[r²SCAN] B27 iron monoboride: volume per atom = 8.1 Å³ per atom [measured: volume = 8.23 Å³/atom (300 K, diffraction)]
[r²SCAN] ε-dititanium nitride(210) (P4₂/mnm): γ_surf = 2.41 J m-2